Computed values

Q: What does HSE06+D3(BJ) give for a two-dimensional (2D) nanosheet of CdSnCl6?
A: The calculated E_g is 4.3 eV.

Q: What does r2SCAN give for Co2OS [P-4m2] (nonmagnetic calculation)?
A: The calculated E_g is 0.0 eV.

Q: What does LDA give for Fe5Pd2PtNi2 [P4mm] (at the lattice parameters of Fe5Co2PtNi2)?
A: The calculated E_g is 0.0 eV.

Task: estimate the HSE06@PBE result for cristobalite-type BAsO4 (+1.5% biaxial strain parallel to (001)).
Answer: calculated E_g 6.3 eV

Q: What does HSE06@PBE give for CuPt-ordered In0.5Ga0.5P [R3m] (under uniaxial strain of +1.5% in the [0001] direction)?
A: The calculated E_g is 1.4 eV.
Measurements on unstrained In0.5Ga0.5P (CuPt-ordered, R3m) find a band gap of 1.85 eV (298 K, ordered alloy, smallest gap observed).

Task: estimate the r2SCAN result for BaPbZr2O6 [Pmm2] (under uniaxial strain of +0.5% in the [010] direction).
Answer: calculated E_g 3.9 eV

Q: What does r2SCAN give for NbSbI [P3m1]?
A: The calculated E_g is 0.0 eV.

Q: What does r2SCAN give for AgNiPI [R3m]?
A: The calculated E_g is 0.0 eV.

Q: What does HSE06 give for BaSrAl8 [Cmmm] (+1.6% uniaxial strain along [100], other dimensions held)?
A: The calculated E_g is 0.0 eV.

Q: What does PBEsol0 give for Mg2YVO6 [Cc]?
A: The calculated E_g is 4.3 eV.
As measured, Mg2YVO6 (double perovskite) has an optical gap of 2.9 eV.

Task: estimate the PBE+D3 result for InGaAlP3 [Cm] (under uniaxial strain of -1% in the [010] direction).
Answer: calculated E_g 1.5 eV

Q: What does r²SCANh give for ordered In2S1.5Se1.5 [R32] (-1.2% biaxial strain parallel to (10-10))?
A: The calculated E_g is 0.6 eV.

Q: What does PBE0@PBE give for ordered MoS0.25Se1.25Te0.5 [P3m1] (+0.8% biaxial strain parallel to (0001))?
A: The calculated E_g is 1.4 eV.

Task: estimate the PBE+D3 result for LiAg3Cl4 [P-43m] (-3% biaxial strain in the (001) plane, other dimensions held).
Answer: calculated E_g 1.9 eV

Task: estimate the PBE+SOC result for HfSiC2 [P3m1] (-1.5% biaxial strain in the (11-20) plane).
Answer: calculated E_g 0.7 eV

Task: estimate the LDA result for B2 LuHg.
Answer: calculated E_g 0.0 eV

Task: estimate the HSE06 result for CdPbSSe [P3m1] (at the lattice parameters of CdHgSSe).
Answer: calculated E_g 1.1 eV

Task: estimate the PBE+D3(BJ) result for ordered Ge0.5Si2.5N4 [R-3m] (+2.4% biaxial strain parallel to (0001)).
Answer: calculated E_g 1.9 eV

Q: What does HSE06@PBE give for ordered Ge0.2Si0.8C [I-4] (at the lattice parameters of SnSi4C5)?
A: The calculated E_g is 2.4 eV.

Task: estimate the HSE06@PBE result for ZnSO4 [I-4].
Answer: calculated E_g 6.7 eV

Q: What does RPBE give for rocksalt ErSb [Fm-3m] (-2% biaxial strain parallel to (111))?
A: The calculated E_g is 0.0 eV.

Task: estimate the PBEsol result for CaCdB4H16 [Cmm2].
Answer: calculated E_g 4.8 eV

Q: What does PBEsol give for RbNb2O5 [Cmmm] (remark: doubtful: a missing or small moment may come from starting with too little spin, or none)?
A: The calculated E_g is 0.0 eV.

Q: What does HSEsol give for ordered W0.25Mo0.75O3 [Pm]?
A: The calculated E_g is 2.6 eV.

Task: estimate the PBE+D3(BJ) result for AgInBi [Imm2].
Answer: calculated E_g 0.0 eV

Q: What does HSEsol give for ScYN2 [P3m1]?
A: The calculated E_g is 2.2 eV.

Task: estimate the LDA result for Nb2AlNi [Pmm2] (at 8 GPa).
Answer: calculated E_g 0.0 eV

Q: What does PBE+D3(BJ) give for ordered W0.5Mo0.5Se2 [P-6m2] (shear strain of +3.6% between the [1-100] and [11-20] directions)?
A: The calculated E_g is 0.8 eV.
When W0.5Mo0.5Se2 (monolayer, P63/mmc) is measured, the optical gap is 1.63 eV (monolayer, 12 K, photoluminescence).

Q: What does r²SCAN0 give for BaCdF4 [R-3m]?
A: The calculated E_g is 7.2 eV.

Q: What does PBEsol give for NiZnGe2 [P-3m1] (at the lattice parameters of NiZnSn2)?
A: The calculated E_g is 0.0 eV.

Q: What does PBEsol give for HfMoSeTe3 [P3m1]?
A: The calculated E_g is 0.0 eV.

Q: What does PBE+D3(BJ) give for Na3Bi2 [C2/c]?
A: The calculated E_g is 0.0 eV.